Formula  Symmetry  Functional  Remark  Top optical phonon [cm-1]  experiment
lithium metaarsenite  Iba2  r2SCAN meta-GGA  without LO-TO splitting  843  -
Pb2Th5O12  I4/mmm  r²SCAN+rVV10  without LO-TO splitting  594  -
Li4HgP2  R-3m  r²SCAN+rVV10  without LO-TO splitting  412  -
Sb2SiO5  C2/c  r2SCAN meta-GGA  without LO-TO splitting  1072  -
bismuth fluoride  P63/mmc  r²SCAN+rVV10  without LO-TO splitting  465  -
HZO  P-1  r2SCAN meta-GGA  without LO-TO splitting  759  -
Na2CO3  C2/c  r2SCAN meta-GGA  without LO-TO splitting  1453  Na2CO3 (C2/m): highest zone-centre phonon = 1425 cm⁻¹ (film, 80 K, infrared absorption)
CuZnP  F-43m  r2SCAN meta-GGA  without LO-TO splitting  213  -
monoclinic lutetium oxyfluoride  -  r2SCAN meta-GGA  without LO-TO splitting  638  -
Cs2TlAlF6  Fm-3m  r2SCAN meta-GGA  without LO-TO splitting  538  -
Ta9O21(PO4)  I-4  r2SCAN meta-GGA  without LO-TO splitting  1094  -
In3Sn4P3S4  R3m  r²SCAN+rVV10  without LO-TO splitting  338  -